{"compound": "Ba₂Ag₂ZnO₂Se₂", "space_group": "No. 139", "method": "r2SCAN+D3(BJ)", "mean atomic volume [A^3/atom]": 19.7}
{"compound": "Sr2Zn3Al5", "space_group": "P-4m2", "system": "+3% biaxial strain in the (110) plane", "method": "HSEsol", "near-Fermi-level density of states (DOS, window half-width ≈ 0.2 eV) [states/eV per atom]": 0.319}
{"compound": "CoCN₂", "space_group": "No. 194", "method": "r2SCAN-L", "near-Fermi-level density of states (DOS, window half-width ≈ 0.2 eV) [states/eV per atom]": 0.367}
{"compound": "Ge5Si5C4", "space_group": "R3m", "system": "at 4 GPa", "method": "GGA-PBEsol", "near-Fermi-level density of states (DOS, window half-width ≈ 0.4 eV) [states/eV per atom]": 0.234}
{"compound": "MnAu2In", "space_group": "Pmmm", "method": "MACE-MPA-0 (machine-learned potential)", "bulk modulus B0 [GPa]": 94}
{"compound": "Zr₂NiGeSi", "space_group": "No. 12", "system": "under biaxial strain of +2.4% in the (001) plane", "method": "r²SCAN", "mean atomic volume [A^3/atom]": 16.8}
{"compound": "AgScS₂O₈", "space_group": "No. 12", "method": "r²SCAN", "crystal density [g cm⁻³]": 3.495, "nearest-neighbor distance averaged over all atoms [Å]": 1.588, "lattice parameter a [Å]": 8.397, "b [Å]": 5.347, "length of lattice vector c [Å]": 7.310, "lattice parameter β (conventional cell) [deg]": 92.79}
{"compound": "BaSrCuP₂", "space_group": "No. 36", "system": "(001) in-plane biaxial strain of +2%, no out-of-plane cell relaxation", "method": "r²SCAN", "near-Fermi-level density of states (DOS, window half-width ≈ 0.2 eV) [states/eV per atom]": 0.588, "E(ε) − E(0) [meV per atom]": 6.884, "average in-plane stress (tensile positive) [GPa]": 2.069}
{"compound": "Hf₄Se₂TeS₅", "space_group": "No. 8", "method": "rVV10", "CBM effective mass [m_e]": 0.44}
{"compound": "ZrSiO4", "space_group": "R-3m", "experiment": "ZrSiO4 (I41/amd): volume 10.91 Å³/atom (diffraction)", "method": "LAK", "mean atomic volume [A^3/atom]": 9.6}
{"compound": "CaScMn₂Ge₂", "space_group": "No. 164", "system": "spin-parallel state", "method": "GGA-PBEsol", "net magnetic moment μ [μB/atom]": 1.02}
{"compound": "BaZrHf₂O₇", "space_group": "No. 5", "method": "SCAN+rVV10", "calculated bandgap [eV]": 4.04}
{"compound": "87R-SiC", "space_group": "No. 160", "system": "+0.75% uniaxial strain parallel to [11̄00]", "experiment": "unstrained SiC (R3m): volume 10.36 Å³/atom (diffraction)", "method": "MACE-MPA-0 (machine-learned potential)", "mean atomic volume [A^3/atom]": 10.6}
{"compound": "C₄H₃N₃", "space_group": "No. 7", "system": "+1.5% uniaxial strain parallel to [001]", "method": "DD-r2SCANH", "calculated direct band gap [eV]": 7.522}
{"compound": "orthorhombic PdSi", "system": "+2.25% uniaxial strain parallel to [010]", "experiment": "PdSi (Pnma): a = 5.65, b = 3.4, c = 6.15 Å (powder, X-ray diffraction, on the paper's own axes); unstrained PdSi (Pnma): density 7.69 g/cm³", "method": "r²SCAN", "lattice parameter a [Å]": 5.547, "b [Å]": 3.543, "length of lattice vector c [Å]": 6.062, "crystal density [g cm⁻³]": 7.499, "nearest-neighbor distance averaged over all atoms [Å]": 2.433, "shortest bond length from Pd to its first coordination sphere [Å]": 2.433}
{"compound": "C₇H₃ClN₂O₂", "space_group": "No. 2", "system": "under biaxial strain of +0.75% in the (001) plane", "experiment": "C7H3ClN2O2 (P-1): a = 7.226, b = 7.761, c = 7.797 Å (single crystal, 294 K, single-crystal X-ray diffraction, on the paper's own axes)", "method": "HSE06+D3", "lattice parameter a [Å]": 7.243, "b [Å]": 7.786, "length of lattice vector c [Å]": 7.706, "crystal density [g cm⁻³]": 1.573, "nearest-neighbor distance averaged over all atoms [Å]": 1.222, "shortest bond length from H to its first coordination sphere [Å]": 1.080}
{"compound": "2H-TaS₂", "space_group": "No. 194", "system": "under biaxial strain of +1% in the (0001) plane", "method": "r2SCAN+D3(BJ)", "near-Fermi-level density of states (DOS, window half-width ≈ 0.2 eV) [states/eV per atom]": 0.788, "E(ε) − E(0) [meV per atom]": 3.433, "average in-plane stress (tensile positive) [GPa]": 2.693}
{"compound": "NbAu", "space_group": "No. 123", "system": "under biaxial strain of -1% in the (001) plane", "method": "GGA-PBEsol", "remark": "doubtful", "E(ε) − E(0) [meV per atom]": 2.017}
{"compound": "YGe₂", "space_group": "No. 141", "system": "under biaxial strain of -1% in the (001) plane", "method": "BLYP", "near-Fermi-level density of states (DOS, window half-width ≈ 0.2 eV) [states/eV per atom]": 0.354}
{"compound": "Ti₄IrRh₃As₄", "space_group": "No. 215", "method": "PET-OMAD-S+D3(BJ) (machine-learned potential)", "heat of formation [eV atom⁻¹]": -0.85}
{"compound": "SnBrI", "space_group": "No. 62", "system": "under biaxial strain of +1% in the (001) plane", "method": "r2SCAN+rVV10", "harmonic mean of the directional hole effective masses [m_e]": 0.590, "E(ε) − E(0) [meV per atom]": 0.578, "average in-plane stress (tensile positive) [GPa]": 0.272}
{"compound": "Ta4Ni3", "space_group": "P6/mmm", "method": "DFT-LDA", "heat of formation [eV atom⁻¹]": -0.22}
{"compound": "K2H4CoS2O10", "space_group": "P-1", "method": "r²SCAN", "heat of formation [eV atom⁻¹]": -1.58}
{"compound": "MgCu₂TiS₄", "space_group": "No. 82", "method": "HSE", "remark": "doubtful", "harmonic mean of the directional hole effective masses [m_e]": 1.239}